Computed values

At the r2SCAN level, Ga4SiGe3P4 (Cm) shows a volume of 21 Å^3/atom.
According to PBEsol, Eu2AgMg (Amm2) has a volume of 29 Å^3/atom.
According to r²SCAN+rVV10, tetragonal ordered BeGe0.5Si0.5P2 (#82) has a volume of 17 Å^3/atom.
According to r2SCAN, trigonal ordered CaAuP0.5Sb0.5 (#156) (at 2 GPa) has a volume of 22 Å^3/atom.
According to PBEsol, monoclinic AgSn2Sb3 (#9) has a volume of 33 Å^3/atom.
At the r2SCAN level, rhombohedral Rb2PbSe2O8 (#166) shows a volume of 16 Å^3/atom.
At the MS1 level, rhombohedral LaAlO3 (R-3c) (-0.8% uniaxial strain along [0001]) shows a volume of 11 Å^3/atom. Measurements on unstrained LaAlO3 (R-3c) find a volume of 10.85 Å³/atom (diffraction).
According to SOGGA, monoclinic ordered Cd0.2Mg0.8S0.4Te0.6 (#8) has a volume of 29 Å^3/atom.